Li4La2BeSiO8 (#111) / HSE06 / volume per atom: 10.6 Å³ per atom
Ba2PbTiO6 (#225) / r2SCAN / volume per atom: 14.1 Å³ per atom
Sr2Ti6O13 (#12) / r²SCAN+U+rVV10 / volume per atom: 12.3 Å³ per atom [experimental value: volume = 12.38 Å³/atom (diffraction)]
Bi2Ti2O7 (P41212) / r2SCAN / volume per atom: 12.9 Å³ per atom
Ag12Hg6PdGe5S24 (P1) / r²SCANh / volume per atom: 22.9 Å³ per atom
B2S2O9 (#5) / r²SCAN+rVV10 / volume per atom: 10.4 Å³ per atom
Bi3In3O2F14 (#7) / r²SCAN+rVV10 / volume per atom: 13.2 Å³ per atom
Li4Tm3Sb2 (#189) / r2SCAN / volume per atom: 25.9 Å³ per atom
BeSi4O9 (P42) / r2SCAN / volume per atom: 12.6 Å³ per atom
CeSi (#63) / r2SCAN / volume per atom: 24.2 Å³ per atom [experimental value: CeSi (Pnma): volume = 24.42 Å³/atom (diffraction)]
Ba14Ag13ZnSiSb13 (P-6) / HSEsol / volume per atom: 30.4 Å³ per atom
BaLa2Ga2Si3 (#166) / r²SCAN+rVV10 / volume per atom: 25.5 Å³ per atom
Ba24HgHf5O34(O2) (#1) / r²SCAN0 / volume per atom: 18.3 Å³ per atom
GeSi9 (R-3m) / HSE06+D3 / volume per atom: 19.8 Å³ per atom
ThMnSi (#62) / r2SCAN / volume per atom: 20.6 Å³ per atom
Bi4Ga2O9 (#14) / r2SCAN / volume per atom: 16.2 Å³ per atom
ZrTeO5 (#15) / r2SCAN / volume per atom: 12.6 Å³ per atom
KCuZrTeSe2 (#11) / r2SCAN / volume per atom: 26.7 Å³ per atom
Sr2ZnTiO5 (#46) / r2SCAN / volume per atom: 13.5 Å³ per atom
Heusler Co2MnSi (#225) / r2SCAN / volume per atom: 10.9 Å³ per atom [experimental value: volume = 11.09 Å³/atom (diffraction)]
Rb5Ag42 (#147) / r²SCAN+rVV10 / volume per atom: 24.4 Å³ per atom
columbite NiNb2O6 / r²SCAN+U+rVV10 / volume per atom: 11.1 Å³ per atom [experimental value: volume = 11.16 Å³/atom (diffraction)]
Ca2Sc8Pt9 (#139) / r2SCAN / volume per atom: 19.1 Å³ per atom
La2GaAlO6 (#148) / r2SCAN / volume per atom: 11.4 Å³ per atom